Calculated properties

formula, symmetry, system, functional, result, experiment
TaMoSe4, Cm, -, PBE+D3(BJ), "a 12.55 Å; unit cell dimension b 3.360 Å; unit-cell edge length c 5.829 Å; theoretical density 8.101 g/cm^3; ⟨dNN⟩ 2.551 Å; ∠(a, c) of the conventional cell 98.76 degrees", -
MgZn2O3, P3m1, "Fe substituting for Zn (site 4 of 4), 25% Fe", PBEsol, a 3.237 Å; unit-cell edge length c 15.71 Å; mean distance between the dopant and its 4 nearest neighbours 1.985 Å; lattice volume change on a per-atom basis 0.131 %, -
Sc2InN3, C2/m, -, PBEsol, "a 10.54 Å; unit cell dimension b 3.216 Å; unit-cell edge length c 9.062 Å; theoretical density 5.888 g/cm^3; ⟨dNN⟩ 2.226 Å; ∠(a, c) of the conventional cell 115.0 degrees", -
Ta3Nb2C5, C2/m, "W(Ta) (site 1 of 2), 11.1% W-doped", PBEsol, a 10.41 Å; unit cell dimension b 3.140 Å; unit-cell edge length c 7.687 Å; mean distance between the dopant and its 6 nearest neighbours 2.206 Å; lattice volume change on a per-atom basis -0.455 %, -
TiPtSi2, Pmn21, -, PBEsol, a 4.022 Å; unit cell dimension b 5.560 Å; unit-cell edge length c 5.069 Å; theoretical density 8.765 g/cm^3; ⟨dNN⟩ 2.542 Å; min. internuclear distance 2.522 Å, -
fcc Ir, Fm-3m, "Cu substituting for Ir, 1 in 27", PBE, a 3.867 Å; mean distance between the dopant and its 12 nearest neighbours 2.736 Å; lattice volume change on a per-atom basis -0.409 %, -
SnSi3C4, Amm2, -, PBEsol, a 3.199 Å; unit cell dimension b 6.418 Å; unit-cell edge length c 9.073 Å, -
Mg2Cd2SeTe3, C2, -, r2SCAN, a 14.29 Å; unit cell dimension b 6.388 Å; unit-cell edge length c 6.392 Å, -
TiTaC2, R-3m, -, PBEsol, a 3.097 Å; unit-cell edge length c 30.19 Å, -
Fe3CoPdNi, Amm2, -, PBE, a 3.602 Å; unit cell dimension b 3.722 Å; unit-cell edge length c 10.93 Å; theoretical density 8.876 g/cm^3; ⟨dNN⟩ 2.519 Å; min. internuclear distance 2.476 Å, -
Ni4MnCu3, I4/mmm, "Pd(Cu) (next to 4 Cu and 8 Ni), 8.33% Pd-doped", PBE, a 5.145 Å; unit-cell edge length c 7.047 Å; mean distance between the dopant and its 12 nearest neighbours 2.579 Å; lattice volume change on a per-atom basis 1.151 %, -
SnSb2S2Te2, R-3m, "Ag(Sn), 14.3% Ag-doped", r2SCAN, a 4.144 Å; unit-cell edge length c 37.88 Å; mean distance between the dopant and its 6 nearest neighbours 2.816 Å; lattice volume change on a per-atom basis -1.258 %, -
Cd2ZnTe3, Cm, -, r2SCAN, a 7.857 Å; unit cell dimension b 13.59 Å; unit-cell edge length c 4.513 Å, -
KAu4Sn2, I4/mcm, -, r2SCAN, a 9.011 Å; unit-cell edge length c 8.212 Å, -
YTiGe, P4/nmm, -, PBEsol, a 4.011 Å; unit-cell edge length c 7.585 Å; theoretical density 5.700 g/cm^3; ⟨dNN⟩ 2.795 Å; min. internuclear distance 2.724 Å, "a = 4.049, c = 7.63 Å (diffraction)"
chalcopyrite CuInS2, I-42d, "Te substituting for S, 1 in 16", PBEsol, a 5.530 Å; unit-cell edge length c 11.11 Å; mean distance between the dopant and its 4 nearest neighbours 2.639 Å; lattice volume change on a per-atom basis 2.228 %, -
Nb5Te4, I4/m, -, PBEsol, a 10.27 Å; unit-cell edge length c 3.626 Å; theoretical density 8.465 g/cm^3; ⟨dNN⟩ 2.776 Å; min. internuclear distance 2.756 Å, "a = 10.231, c = 3.719 Å (diffraction)"
Al2O3, R-3, "Ge substituting for Al (site 1 of 3), 25% Ge", PBEsol, a 4.987 Å; unit-cell edge length c 13.71 Å; mean distance between the dopant and its 6 nearest neighbours 2.096 Å; lattice volume change on a per-atom basis 9.399 %, -
SnSi5, P3m1, -, PBE, a 4.003 Å; unit-cell edge length c 9.835 Å, -
wurtzite gallium monoarsenide, P63mc, "C(As), 12.5% C-doped", PBE, a 3.958 Å; unit-cell edge length c 6.541 Å; mean distance between the dopant and its 4 nearest neighbours 2.084 Å; lattice volume change on a per-atom basis -7.345 %, -
Ti2PtNiSi2, Pmn21, -, r2SCAN, a 3.718 Å; unit cell dimension b 6.239 Å; unit-cell edge length c 7.193 Å, -
K4Br3Cl, Im-3m, -, PBEsol, a 7.780 Å, -
Na4MgAu, I422, "Cd(Mg), site fraction 1/4", PBEsol, a 7.807 Å; unit-cell edge length c 5.421 Å; mean distance between the dopant and its 2 nearest neighbours 2.768 Å; lattice volume change on a per-atom basis -0.633 %, -
Ge6SiC, P3m1, "Ga(Si), site fraction 1/4", PBE, a 3.853 Å; unit-cell edge length c 12.78 Å; mean distance between the dopant and its 4 nearest neighbours 2.405 Å; lattice volume change on a per-atom basis 0.421 %, -